Computed values

an optimally tuned hybrid with spin-orbit coupling predicts that GaMgF$_{5}$ in C2/c, No. 15 has a calculated band gap of 11.7 eV.
r2SCAN0 predicts that Al$_{6}$Sr$_{2}$O$_{11}$ in Pnnm, No. 58 has a mean atomic volume of 12 Å3/atom. Experiment gives it a volume of 11.84 Å³/atom (diffraction).
r2SCAN+rVV10 gives the (011) surface of SnTiTe$_{4}$ in Cmc2$_{1}$, No. 36 an E$_{surf}$ of 0.3 J m⁻².
Meep, on r2SCAN predicts that Os$_{3}$ScB$_{4}$ in Cmcm, No. 63 has a WGP extinction ratio at 365 nm of 61.3 dB and a 365 nm transmittance as a wire-grid polarizer of 58 %.
DFT-r2SCAN gives the (100) surface of HfCa$_{2}$O$_{4}$ in Pbca, No. 61 an E$_{surf}$ of 1.1 J m⁻².
DFT-r2SCAN predicts that Sn$_{5}$Se$_{7}$ in C2/m, No. 12 has a net spin moment of 0.0 μB per atom.
DFT-r2SCAN predicts that CrZrAs$_{2}$ in P6$_{3}$mc, No. 186 has a mean atomic volume of 19 Å3/atom.
DFT-r2SCAN predicts that AlCuTa in Amm2, No. 38 has a bulk elastic modulus of 184 GPa.
Boltzmann equation in the hybrid HSE06 predicts that Cu2CdSiTe2S2 in C2 has a proportion of lattice thermal conductivity due to interband phonon tunnelling at 300 K (Boltzmann transport, HSE06) of 2.15 %, a κ$_{L}$,max/κ$_{L}$,min (HSE06, 300 K) of 1.18, a phonon thermal conductivity κ$_{ph}$ at 300 K in the direction of poorest heat conduction, calculated with HSE06 of 3.09 W m-1 K-1, a HSE06 average phonon linewidth-to-frequency ratio at 300 K of 3.0 % and an average lattice thermal conductivity at 300 K from the Boltzmann transport equation (HSE06) of 3.45 W m-1 K-1.
r2SCAN+rVV10 gives the (210) surface of Cr$_{2}$Mo in Fd$\bar{3}$m, No. 227 (no spin) an E$_{surf}$ of 3.6 J m⁻².
DFT-r2SCAN predicts that LiSr3RuO6 in R-3c has a density of 5.21 g/cc, an energy relative to the most stable decomposition products of -64 meV/atom and an atomization energy per atom of 5.22 eV per atom.
DFT-r2SCAN gives Ga$_{2}$CS in I$\bar{4}$2d, No. 122 a bulk elastic modulus of 115 GPa.
DFT-HSE06 gives NaMnCl$_{3}$ (sodium manganese trichloride) in R$\bar{3}$, No. 148 (temperature: 300) a proportion of heat-carrying phonon scattering due to 4-phonon interactions at 300 K (Peierls-Boltzmann equation, HSE06 hybrid functional) of 13.0 % and a Λ$_{50}$ at 300 K (phonon BTE, HSE06) of 8.9 nm.
r2SCAN+U predicts that Fe$_{5}$SiO$_{8}$ in R3m, No. 160 has a ΔE$_{f}$ of -1.9 eV per atom.
PBEsol, with HSE06's band energies gives Cd$_{2}$HgS$_{3}$ in Cc, No. 9 a share of electron resistivity from LA and TA phonon scattering (nearest 5%) of 0.00 %, an electron momentum scattering time of 53 fs, a mobility of electrons along the most favourable axis, calculated with full matrix elements of 660 cm² V⁻¹ s⁻¹, a magnitude of the Seebeck coefficient at an electron concentration of 10¹⁸ cm⁻³ in that model of 210 uV/K, a DOS effective mass m*$_{d}$ of electrons with HSE06 band energies of 0.14 m0 and a μ(m*$_{DOS}$/m$_{0}$)^(3/2) for electrons of 32 cm² V⁻¹ s⁻¹.
r2SCAN+rVV10 predicts that Cs₂NaAsBr₆ in No. 225 has a m*$_{DOS}$,e of 1.09 m0, a hole DOS mass of 7.29 m0, a minimum CB to CB+1 separation ΔE$_{min}$ around the CBM of 1.07 eV, a m*$_{e}$ along the lightest axis of 0.44 m0, a m*$_{e}$ along the heaviest axis of 0.44 m0 and an energy separation between the CBM and the opposite-spin conduction band edge of 0.00 eV.
r2SCAN+rVV10 gives Sn$_{2}$Ge$_{2}$O$_{7}$ in P$\bar{1}$, No. 2 a modulus of elasticity in shear of 41 GPa and an elastic modulus of 106 GPa.
DFT-r2SCAN predicts that the (001) surface of In$_{5}$CsS$_{8}$ in C2/m, No. 12 has an E$_{surf}$ of 0.3 J m⁻².
DFT-r2SCAN gives Sr3Zr2O7 in Cmc21 a high-frequency dielectric constant ε$_{∞}$ (r2SCAN) of 3.98.
DFT-r2SCAN predicts that Cu$_{10}$YBa in Pmmm, No. 47 has a lowest principal resistivity ρ$_{min}$ at 300 K (phonon scattering only) of 10.69 μΩ cm.
phonons alone in r2SCAN, at 300 K predicts that Nb$_{2}$Zr$_{3}$Si$_{3}$ in P6$_{3}$/mcm, No. 193 has a conduction-electron mean free path at 300 K calculated with r2SCAN plus any correction for spin-orbit interaction of 4.0 nm and a phonon-limited electrical resistivity at 300 K (r2SCAN, including any spin-orbit correction) of 60.09 μΩ cm.
r2SCAN+rVV10 gives Y4Te2SeS4 in C2/m a lattice thermal conductivity along the most conductive direction at 300 K (BTE, r2SCAN) of 3.27 W m-1 K-1.
DFT-r2SCAN gives Sc$_{8}$As$_{4}$S$_{3}$ in R$\bar{3}$m, No. 166 a bulk elastic modulus of 87 GPa.
r2SCAN+rVV10 predicts that BaCo2N2 in I4/mcm has a plasma frequency ω$_{p}$ along a of 2.44 eV, a plasma energy along the b direction of 2.44 eV, an unscreened plasma frequency along c of 0.72 eV and a largest principal value of the plasma frequency tensor of 2.44 eV.
r2SCAN+U gives Cu$_{2}$Zn$_{3}$P$_{4}$O$_{16}$ in P1, No. 1 a mean atomic volume of 11 Å3/atom.
linear response in r2SCAN gives δ-NiIn in Pm-3m a λ$_{e}$-ph of 0.36.
r2SCAN+rVV10 predicts that the (001) surface of Zn$_{3}$Rb$_{2}$SiP$_{4}$ in Ibam, No. 72 (remark: may be polar) has an E$_{surf}$ of 1.0 J m⁻².
DFT-HSE06 predicts that Sn$_{2}$SeBr$_{2}$ in R$\bar{3}$m, No. 166 has a calculated smallest direct gap of 1.23 eV.
DFT-HSE06 predicts that Sr3Nb5O15 in P4/mbm has a density of 5.29 g/cc and an energy relative to the most stable decomposition products of 41 meV/atom.
DFT-r2SCAN predicts that epsilon-Cu$_{15}$Si$_{4}$ has a density of 7.97 g/cc, an energy relative to the most stable decomposition products of 2 meV/atom, an atomization energy per atom of 4.14 eV per atom and an electronic DOS g(E$_{F}$) of 0.20 per eV per atom. As measured, Cu15Si4 (I-43d) has a density of 7.78 g/cm³ (cubic).
r2SCAN+rVV10 predicts that TiS in P-6m2 has a ΔE$_{f}$ of -1.7 eV per atom. Experimentally, TiS (P63/mmc) has a formation enthalpy of -269.8 kJ/mol (thermochemical tables of Kubaschewski et al.).
r2SCAN+D4 predicts that As2Se3 in R-3m has a net spin moment of 0.0 μB per atom.